an optimally tuned hybrid (PBE-based) gives β-silver metavanadate (Cm) a tuned fraction of short-range exact exchange of 37.9 % and a spread of the Wannier function used for tuning of 0.86 Å². r2SCAN predicts that LaY$_{2}$Ge$_{4}$(001) surface (Immm) has a work function Φ of 2.3 eV. r2SCAN predicts that Y$_{3}$VO$_{6}$ (Cmc2$_{1}$) has a cell volume per atom of 13 Å3/atom. r2SCAN+rVV10 with the gap of HSE06, with independent particles predicts that zinc-blende BePo (F-43m) has a thin-film extinction coefficient (k) at λ = 365 nm of 0.41 and a refractive index n of the film at 365 nm of 3.94. r2SCAN+rVV10 gives Dy3CuSiS7 (P63) a cell volume per atom of 20 Å3/atom. r2SCAN gives LiNbO3-type magnesium metastannate a net magnetization of 0.0 μB/atom. Boltzmann equation in r2SCAN predicts that CrGeO4 (I41md) has an off-diagonal share of the lattice thermal conductivity at 300 K from r2SCAN Boltzmann transport of 2.31 % and a r2SCAN BTE mode-averaged phonon linewidth normalized by frequency at 300 K of 0.98 %. r2SCANh gives okayamalite (Ca$_{2}$SiB$_{2}$O$_{7}$) a net magnetization of 0.0 μB/atom. the Boltzmann equation for a metal (on r2SCAN's electron-phonon coupling, with PBEsol's spin-orbit correction) predicts that Zr$_{10}$In$_{3}$Bi$_{3}$ (P$\bar{6}$2m) has an electron λ$_{mfp}$ (300 K, r2SCAN, any SOC correction applied) of 3.7 nm, a phonon contribution to the electrical resistivity at 300 K at the r2SCAN level, with any spin-orbit coupling (SOC) correction included of 85.78 μΩ-cm, a r2SCAN square-wire resistivity ρ (w = 8 nm, T = 300 K, any SOC correction included) of 60.3 μΩ-cm, a Drude scattering time τ at 300 K of 11.3 fs, a ratio of worst-direction to best-direction resistivity in r2SCAN, after any SOC correction of 2.66 and a r2SCAN electron-phonon resistivity at 300 K in the lowest-resistivity direction, including any SOC correction of 50.07 μΩ-cm. r2SCAN gives SrLa$_{2}$WO$_{7}$ (P2$_{1}$/c) a maximum directional lattice thermal conductivity at 300 K from the Boltzmann transport equation with r2SCAN of 2.60 W/(m·K). r2SCAN gives Ir3Sn5 (P21/c) a shear elastic modulus of 62 GPa and an E of 158 GPa. Experimentally, LiCrP2O7 (P21) has a volume of 11.38 Å³/atom (296 K, diffraction). r2SCAN+U gives lithium chromium pyrophosphate (C2) a cell volume per atom of 10 Å3/atom. r2SCAN predicts that orthorhombic perovskite cadmium hafnate has a maximum directional lattice thermal conductivity at 300 K from the Boltzmann transport equation with r2SCAN of 3.73 W/(m·K). r2SCAN predicts that MgZn2(AsO4)2 (P21/c) has a phononic thermal conductivity κ$_{ph}$ parallel to the crystallographic a axis at 300 K from the BTE at the r2SCAN level of 2.68 W/(m·K), a lattice contribution to the thermal conductivity along b at 300 K (Boltzmann transport, r2SCAN meta-GGA) of 1.75 W/(m·K), a lattice contribution to the c-axis thermal conductivity at 300 K from Boltzmann transport theory at the r2SCAN level of 2.11 W/(m·K), a phonon mean free path at 50% cumulative lattice thermal conductivity at 300 K (BTE, r2SCAN) of 15.2 nm, a mean κ$_{lat}$ at 300 K with no phonon–isotope scattering (r2SCAN phonon BTE) of 2.15 W/(m·K) and a proportion of heat-carrying phonon scattering due to four-phonon interactions in an r2SCAN BTE calculation at 300 K of 15.7 %. AMSET without the carriers' screening of phonons (r2SCAN's bands fitted to HSE06's, with spin-orbit coupling) gives NaBeAs (P6$_{3}$/mmc) a ratio of POP to total scattering rate for holes in the pristine crystal at T = 900 K of 94 %, a best-to-worst-axis S²σ ratio at 900 K from AMSET, at the hole concentration that maximises the best-axis S²σ of 5.4, an AMSET best-axis power factor S²σ at optimal hole doping at 900 K of 35.5 μW/(cm K²), an AMSET-predicted p-type electrical conductivity at a carrier density of 10¹⁹ cm⁻³ and T = 900 K of 19 S/cm and a hole drift mobility μ computed using AMSET at a carrier density of 10¹⁹ cm⁻³ and 900 K of 12 cm²/(V s). r2SCAN predicts that Ca$_{3}$GaN$_{3}$ (P6$_{3}$/m) has a density ρ of 3.44 g/cc, an energy above the convex hull of competing phases of -8 meV per atom and a crystal binding energy relative to isolated atoms of 4.32 eV atom⁻¹.